DFT results

Within DFT-PBEsol, ordered Sc0.5Ga0.5N (R-3m) is found to have a static k value of 45.

BaB6 (Pm-3m) (-1.5% biaxial strain in the (111) plane) was studied in AM05, where its mean atomic volume equals 11 A^3/atom. In the lab, unstrained BaB6 (Pm-3m) shows a volume of 11.11 Å³/atom (diffraction).

Within rigid-ion Morse (force field), GeSiO4 (C2) (-1.2% biaxial strain in the (001) plane) is found to have a strain energy of 1.738 meV/atom and an average of the two in-plane principal stresses (tension taken as positive) of -1.219 GPa.

Cu3Ni (C2/m) was studied in DFT-PBEsol, where its mean atomic volume equals 11 A^3/atom.

Within vdW-DF-C09, ordered Zr1.5Ti1.5Hg (R32) (remark: without LO-TO splitting) is found to have a highest phonon wavenumber at q = 0 (without LO–TO splitting) of 300 cm^-1.

Ge3Si5 (Amm2) (+2% biaxial strain in the (100) plane) was studied in DFT-PBEsol, where its strain energy equals 9.648 meV/atom and its average of the two in-plane principal stresses (tension taken as positive) equals 3.601 GPa.

NbTaSe5 (Pmn21) was studied in PBE0@PBE, where its calculated energy band gap equals 2.2 eV.

ordered GeS0.5Te0.5 (Pm) (under +3% shear between [001] and [010]) was studied in DFT-PBEsol, where its calculated energy band gap equals 0.0 eV.

Within PET-OMat-S (machine-learned potential), stishovite (silicon(IV) oxide) (external pressure of 5 GPa) is found to have a softest optical mode frequency at q = 0 (negative if unstable) of 179.7 cm^-1.

VWTaTiC2 (Pm) (+1.5% axial strain in the [100] direction) was studied in DFT-PBE, where its DOS within ~0.4 eV of E_F equals 0.491 states/eV per atom, its strain energy equals 3.049 meV/atom and its uniaxial stress σ (positive in tension) equals 5.430 GPa.

Ga3PAsSb (P3m1) was studied in DFT-PBE, where its lattice parameter along the a axis equals 4.123 angstrom, its unit-cell edge length c equals 10.11 angstrom, its mass density equals 4.872 g/cm3 and its average nearest-neighbor distance equals 2.470 angstrom.

Within DFT-PBE, ordered In0.5Ga0.5As (P3m1) (-0.5% equibiaxial strain in (0001)) is found to have a softest optical mode frequency at q = 0 (negative if unstable) of 45.14 cm^-1.

ZrC (zirconium(IV) carbide) (P63mc) (initial space group P63mc, form 2) was studied in rSCAN (remark: doubtful: it includes the strain energy of another functional's geometry), where its E_form equals -0.5 eV per atom. Experiment gives ZrC (Fm-3m) a formation enthalpy of -45 kcal/mol (298 K).

Within DFT-HSE06, Pb2ZrSnO6 (P4mm) (P4mm order with 67% unlike pairs) is found to have a calculated energy band gap of 3.5 eV.

ScInN2 (R-3m) was studied in DFT-PBEsol, where its softest optical mode frequency at q = 0 (negative if unstable) equals 133.2 cm^-1 and its mean electronic dielectric constant ε_∞ equals 9.088.

PtCuGa (F-43m) was studied in MACE-MPA-0 (machine-learned potential), where its mean atomic volume equals 16 A^3/atom.